Formula; Space group; Functional; Remark; Result; experiment
rock salt TbN; -; r2SCAN+D3; -; "effective isotropic shear modulus μ 132 GPa; polycrystalline Young's modulus E 317 GPa; isotropic transverse contraction ratio 0.198; elastic stiffness c11 365 GPa; elastic stiffness c12 80.4 GPa; elastic stiffness c13 80.4 GPa"; -
wurtzite BeO; P6_3mc; r2SCAN+D4; -; "effective isotropic shear modulus μ 170 GPa; polycrystalline Young's modulus E 408 GPa; isotropic transverse contraction ratio 0.201; elastic stiffness c11 469 GPa; elastic stiffness c12 127 GPa; elastic stiffness c13 87.1 GPa"; shear modulus 161.8 GPa (polycrystal, 298 K), Young's modulus 380 GPa (reference value at or below room temperature), Poisson's ratio 0.26 (ceramic), C11 470 GPa (bromellite), C12 126.5 GPa (bromellite, single crystal), C13 88.48 GPa (single crystal)
crednerite (CuMnO2); -; r2SCAN0; -; "effective isotropic shear modulus μ 48.3 GPa; polycrystalline Young's modulus E 130 GPa; isotropic transverse contraction ratio 0.343; elastic stiffness c11 143 GPa; elastic stiffness c12 60.7 GPa; elastic stiffness c13 85.6 GPa"; -
tetragonal TlInSe2; -; PBE+D3; -; "effective isotropic shear modulus μ 15.1 GPa; polycrystalline Young's modulus E 38.6 GPa; isotropic transverse contraction ratio 0.278; elastic stiffness c11 45.4 GPa; elastic stiffness c12 17.2 GPa; elastic stiffness c13 16.3 GPa"; C11 42.11 GPa (single crystal, ultrasonic pulse-echo overlap), C12 12.59 GPa (single crystal, ultrasonic pulse-echo overlap), C13 8.93 GPa (single crystal, ultrasonic pulse-echo overlap)
auricupride (Cu3Au); -; rVV10; -; "effective isotropic shear modulus μ 42.3 GPa; polycrystalline Young's modulus E 115 GPa; isotropic transverse contraction ratio 0.360; elastic stiffness c11 169 GPa; elastic stiffness c12 121 GPa; elastic stiffness c13 121 GPa"; "C11 190.7 GPa (fcc, single crystal, ordered), C12 138.3 GPa (fcc, single crystal, ordered); Cu3Au (fcc, Fm-3m): Young's modulus 114.74 GPa (polycrystal)"
benitoite-type BaTiSi3O9; -; r2SCAN+rVV10; -; "effective isotropic shear modulus μ 61.4 GPa; polycrystalline Young's modulus E 158 GPa; isotropic transverse contraction ratio 0.287; elastic stiffness c11 200 GPa; elastic stiffness c12 72.0 GPa; elastic stiffness c13 87.2 GPa"; -
MAX-phase Ti2GaN; -; PBE+D3; -; "effective isotropic shear modulus μ 121 GPa; polycrystalline Young's modulus E 293 GPa; isotropic transverse contraction ratio 0.217; elastic stiffness c11 326 GPa; elastic stiffness c12 86.1 GPa; elastic stiffness c13 106 GPa"; -
α-CsPbCl3; -; DFT (r2SCAN); -; "effective isotropic shear modulus μ 10.5 GPa; polycrystalline Young's modulus E 27.6 GPa; isotropic transverse contraction ratio 0.314; elastic stiffness c11 57.4 GPa; elastic stiffness c12 8.4 GPa; elastic stiffness c13 8.4 GPa"; shear modulus 5.67 GPa (cubic perovskite, 323 K, Hill average of single-crystal constants, pulse ultrasonic elastic constants), Poisson's ratio 0.373 (cubic perovskite, single crystal, 323 K, isotropic Hill average from single-crystal elastic constants, ultrasonic pulse)
rock salt NaF; -; AM05; -; "effective isotropic shear modulus μ 29.9 GPa; polycrystalline Young's modulus E 72.9 GPa; isotropic transverse contraction ratio 0.220; elastic stiffness c11 88.8 GPa; elastic stiffness c12 20.7 GPa; elastic stiffness c13 20.7 GPa"; shear modulus 30.7 GPa, Young's modulus 77 GPa (cubic, polycrystal, 293 K), Poisson's ratio 0.236 (NaCl structure, polycrystal, 298 K, Voigt-Reuss-Hill average of single-crystal constants, from single-crystal elastic constants), C11 97.1 GPa (villiaumite, single crystal, 298 K), C12 24.59 GPa (300 K)
B1 HfN; -; rev-vdW-DF2; -; "effective isotropic shear modulus μ 159 GPa; polycrystalline Young's modulus E 402 GPa; isotropic transverse contraction ratio 0.263; elastic stiffness c11 622 GPa; elastic stiffness c12 114 GPa; elastic stiffness c13 114 GPa"; shear modulus 202 GPa (cubic), Young's modulus 464 GPa (NaCl type), Poisson's ratio 0.25 (cubic), C11 679 GPa (rock salt), C12 119 GPa (rock salt)
δ′-LiAl3; Pm-3m; r2SCANh; -; "effective isotropic shear modulus μ 48.5 GPa; polycrystalline Young's modulus E 118 GPa; isotropic transverse contraction ratio 0.221; elastic stiffness c11 152 GPa; elastic stiffness c12 29.8 GPa; elastic stiffness c13 29.8 GPa"; -
gamma′-Ni3Al; -; BEEF-vdW; -; "effective isotropic shear modulus μ 83.9 GPa; polycrystalline Young's modulus E 217 GPa; isotropic transverse contraction ratio 0.291; elastic stiffness c11 234 GPa; elastic stiffness c12 143 GPa; elastic stiffness c13 143 GPa"; shear modulus 77.3 GPa (L1_2), Young's modulus 203.1 GPa (polycrystal, 298 K), Poisson's ratio 0.3 (L1_2), C11 224.3 GPa (cubic, single crystal), C12 148.6 GPa (cubic L12, single crystal)
TbB4; P4/mbm; r2SCAN+D4; -; "effective isotropic shear modulus μ 157 GPa; polycrystalline Young's modulus E 369 GPa; isotropic transverse contraction ratio 0.175; elastic stiffness c11 474 GPa; elastic stiffness c12 76.5 GPa; elastic stiffness c13 34.7 GPa"; -
skutterudite RhSb3; -; HSEsol; -; "effective isotropic shear modulus μ 66.5 GPa; polycrystalline Young's modulus E 166 GPa; isotropic transverse contraction ratio 0.250; elastic stiffness c11 220 GPa; elastic stiffness c12 56.7 GPa; elastic stiffness c13 56.7 GPa"; -
A15 Mo3Si; Pm-3n; RPBE; -; "effective isotropic shear modulus μ 126 GPa; polycrystalline Young's modulus E 321 GPa; isotropic transverse contraction ratio 0.277; elastic stiffness c11 450 GPa; elastic stiffness c12 135 GPa; elastic stiffness c13 135 GPa"; Young's modulus 294.2 GPa (293 K), C11 505 GPa (single crystal, nanoindentation)
Nb; -; optB86b-vdW; -; "effective isotropic shear modulus μ 25.2 GPa; polycrystalline Young's modulus E 72.2 GPa; isotropic transverse contraction ratio 0.433; elastic stiffness c11 254 GPa; elastic stiffness c12 142 GPa; elastic stiffness c13 142 GPa"; shear modulus 37.5 GPa (bcc, polycrystal, 298 K, commercial purity), Young's modulus 103 GPa, Poisson's ratio 0.397 (bcc), C11 247.4 GPa (bcc, single crystal, ultrasonic), C12 134 GPa (single crystal, 300 K)
paraelectric CsH2PO4; -; PBE+D3; -; "effective isotropic shear modulus μ 10.2 GPa; polycrystalline Young's modulus E 26.7 GPa; isotropic transverse contraction ratio 0.310; elastic stiffness c11 85.7 GPa; elastic stiffness c12 11.1 GPa; elastic stiffness c13 10.3 GPa"; -
alpha-Sb2Te3; -; HSE06+D3; -; "effective isotropic shear modulus μ 29.8 GPa; polycrystalline Young's modulus E 72.5 GPa; isotropic transverse contraction ratio 0.217; elastic stiffness c11 92.2 GPa; elastic stiffness c12 18.8 GPa; elastic stiffness c13 27.8 GPa"; shear modulus 18 GPa (polycrystal, 300 K, resonant ultrasound), Young's modulus 45 GPa (polycrystal, 300 K, resonant ultrasound)
Ca2MgSi2O7; P-421m; DFT (r2SCAN); -; "effective isotropic shear modulus μ 40.8 GPa; elastic stiffness c11 160 GPa; elastic stiffness c12 89.0 GPa; elastic stiffness c13 54.7 GPa; elastic stiffness c33 165 GPa; elastic stiffness c44 28.5 GPa"; C11 175 GPa (295 K, piezoelectric resonance), C13 66 GPa (295 K, piezoelectric resonance), C33 151 GPa (295 K, piezoelectric resonance), C44 30 GPa (295 K, piezoelectric resonance)
jacobsite (MnFe2O4); -; r2SCAN0; -; "effective isotropic shear modulus μ 70.9 GPa; polycrystalline Young's modulus E 189 GPa; isotropic transverse contraction ratio 0.332; elastic stiffness c11 248 GPa; elastic stiffness c12 157 GPa; elastic stiffness c13 157 GPa"; -
CsCl-type CsBr; Pm-3m; r2SCAN+rVV10; -; "effective isotropic shear modulus μ 11.2 GPa; polycrystalline Young's modulus E 27.8 GPa; isotropic transverse contraction ratio 0.244; elastic stiffness c11 33.5 GPa; elastic stiffness c12 10.4 GPa; elastic stiffness c13 10.4 GPa"; shear modulus 8.8 GPa (cubic, 293 K, polycrystal average from single-crystal data), Young's modulus 22 GPa, Poisson's ratio 0.27, C11 30.63 GPa (CsCl type, single crystal, 298 K, adiabatic), C12 7.8 GPa (single crystal, 298 K, adiabatic)
Ca2CuO3; Immm; vdW-DF2; -; "effective isotropic shear modulus μ 56.0 GPa; polycrystalline Young's modulus E 143 GPa; isotropic transverse contraction ratio 0.274; elastic stiffness c11 170 GPa; elastic stiffness c12 27.8 GPa; elastic stiffness c13 41.2 GPa"; -
Nb2CAs MAX phase; -; optB86b-vdW; -; "effective isotropic shear modulus μ 126 GPa; polycrystalline Young's modulus E 315 GPa; isotropic transverse contraction ratio 0.254; elastic stiffness c11 342 GPa; elastic stiffness c12 116 GPa; elastic stiffness c13 166 GPa"; -
rock-salt YbS; Fm-3m; vdW-DF2; -; "effective isotropic shear modulus μ 43.6 GPa; polycrystalline Young's modulus E 103 GPa; isotropic transverse contraction ratio 0.181; elastic stiffness c11 134 GPa; elastic stiffness c12 13.6 GPa; elastic stiffness c13 13.6 GPa"; -
pyrite-type NiS2; -; r2SCAN+rVV10; -; "effective isotropic shear modulus μ 72.9 GPa; polycrystalline Young's modulus E 175 GPa; isotropic transverse contraction ratio 0.203; elastic stiffness c11 201 GPa; elastic stiffness c12 47.4 GPa; elastic stiffness c13 47.4 GPa"; -
antifluorite Be2B; -; rev-vdW-DF2; -; "effective isotropic shear modulus μ 114 GPa; polycrystalline Young's modulus E 271 GPa; isotropic transverse contraction ratio 0.194; elastic stiffness c11 263 GPa; elastic stiffness c12 89.9 GPa; elastic stiffness c13 89.9 GPa"; shear modulus 130 GPa (ceramic, contains BeO and BeB2 impurities, some porosity)
TbIG (Tb3Fe5O12); -; r2SCANh; -; "effective isotropic shear modulus μ 80.1 GPa; polycrystalline Young's modulus E 208 GPa; isotropic transverse contraction ratio 0.300; elastic stiffness c11 283 GPa; elastic stiffness c12 118 GPa; elastic stiffness c13 118 GPa"; -
HoMnO3; P63cm; DFT (PBE); -; "effective isotropic shear modulus μ 72.5 GPa; polycrystalline Young's modulus E 188 GPa; isotropic transverse contraction ratio 0.299; elastic stiffness c11 215 GPa; elastic stiffness c12 102 GPa; elastic stiffness c13 122 GPa"; -
rutile-type FeF2; -; LAK; -; "effective isotropic shear modulus μ 37.8 GPa; polycrystalline Young's modulus E 102 GPa; isotropic transverse contraction ratio 0.349; elastic stiffness c11 135 GPa; elastic stiffness c12 98.7 GPa; elastic stiffness c13 90.8 GPa"; C11 126.5 GPa (1.5 K), C12 98.7 GPa (at 1.5 K), C13 93.04 GPa (1.5 K)
α-Sr3(PO4)2; -; AM05; -; "effective isotropic shear modulus μ 42.4 GPa; polycrystalline Young's modulus E 109 GPa; isotropic transverse contraction ratio 0.289; elastic stiffness c11 142 GPa; elastic stiffness c12 61.1 GPa; elastic stiffness c13 48.8 GPa"; -
ZrW2O8; P213; revPBE+D3; D3 may have made this false; "effective isotropic shear modulus μ 28.6 GPa; polycrystalline Young's modulus E 77.0 GPa; isotropic transverse contraction ratio 0.348; elastic stiffness c11 131 GPa; elastic stiffness c12 61.5 GPa; elastic stiffness c13 61.5 GPa"; C11 161.8 GPa (0 K, resonant ultrasound), C12 75.5 GPa (0 K, resonant ultrasound)
Cs2W3O9(TeO3); P6_3; DFT (PBE); -; "effective isotropic shear modulus μ 22.3 GPa; polycrystalline Young's modulus E 57.5 GPa; isotropic transverse contraction ratio 0.288; elastic stiffness c11 133 GPa; elastic stiffness c12 55.0 GPa; elastic stiffness c13 22.6 GPa"; -